Compound & Symmetry & System & Theory & Theoretical band gap E$_g$ [eV] & experiment \\
\hline
HfCuGe & I4/mmm & (001) surface, 20.0 Å film & PBE & 0.00 & - \\
BaTiO3 & Pm-3m & - & AM05 & 1.79 & band gap = 3.41 eV (thermal gap from high-temperature equilibrium conductivity (above 600 C), conductivity minimum vs PO2) \\
wurtzite aluminium antimonide & P6$_3$mc & (10-10) facet, 15.0 Å thick film & PBE0@PBE & 2.19 & bulk AlSb (zincblende, F-43m): band gap = 1.58 eV (300 K) \\
zinc-blende GaP & F-43m & (110) surface, 11.5 Å film & HSE06@PBE & 1.75 & bulk GaP (sphalerite, F-43m): band gap = 2.35 eV (298 K) \\
wurtzite aluminum monophosphide & - & (11-20) facet, 9.7 Å thick film & optB86b-vdW & 1.88 & bulk AlP (F-43m): band gap = 2.45 eV (300 K, indirect) \\
NbMoO4 & P21/c & - & PBE & 0.00 & - \\
SnTiO$_4$ & I4$_1$md & - & HSE06 & 3.27 & - \\
cubic zirconium oxide sulfide & - & - & HSE06@PBE & 3.78 & - \\
AlN (aluminium nitride) & - & (10-10) facet, 16.3 Å thick film & optB86b-vdW & 2.71 & bulk AlN (wurtzite, P63mc): band gap = 6.2 eV (300 K, direct) \\
marcasite-type copper diselenide & - & (010) facet, 18.7 Å thick film & PBEsol & 0.00 & bulk CuSe2 (phase not stated): band gap = 0 eV (a metal, no gap) \\
InGaAlSb$_3$ & Imm2 & (100) facet, 11.1 Å thick film & r2SCAN & 0.70 & - \\
beta-HgS & F-43m & (110) surface, 16.7 Å film & r2SCAN+rVV10 & 0.49 & HgS (F-43m): optical gap = 0.54 eV (film, absorption edge from transmission and reflection) \\
AgAl$_3$ & - & (100)-oriented slab, film thickness ~10 Å, {111}-oriented with respect to the parent cubic axes, Mg in place of the outermost Al & LDA & 0.00 & - \\
cubic CaTiO3 & Pm-3m & - & HSE06 & 3.41 & CaTiO3 (Pnma): band gap = 3.62 eV \\
CoPt & - & (001) film, about 9 Å thick ({10-10} on the underlying hexagonal axes), with Rh for the outermost Pt & PBE & 0.00 & - \\
PtNiGeSi & Pmc2$_1$ & (010) facet, 17.9 Å thick film & r2SCAN & 0.00 & - \\
orthorhombic lithium selenoindate & - & (010) facet, 8.4 Å thick film & PBEsol+D3(BJ) & 1.89 & bulk LiInSe2 (Pna21): band gap = 2.83 eV (300 K, UV-vis-NIR transmission) \\
Cs$_2$PbSnICl$_5$ & Pmmm & - & HSEsol & 1.85 & - \\
B2 ScAg & - & (110) facet, 9.7 Å thick film & LDA & 0.00 & - \\
Sn2ZrTiO6 & R3m & - & r2SCAN0 & 4.15 & - \\
Li$_2$AgSn$_2$ & I4$_1$/amd & (001) facet, 5.0 Å thick film & PBE+D3 & 0.00 & - \\
ordered In$_{1.5}$Ga$_{0.5}$O$_3$ & R3 & - & PBEsol+D3(BJ) & 1.23 & - \\
SnPtSe$_4$ & C2/m & nanosheet, 1L & optB88-vdW & 0.78 & - \\
orthorhombic BaCl2 & Pnma & - & HSE06@PBE & 6.33 & - \\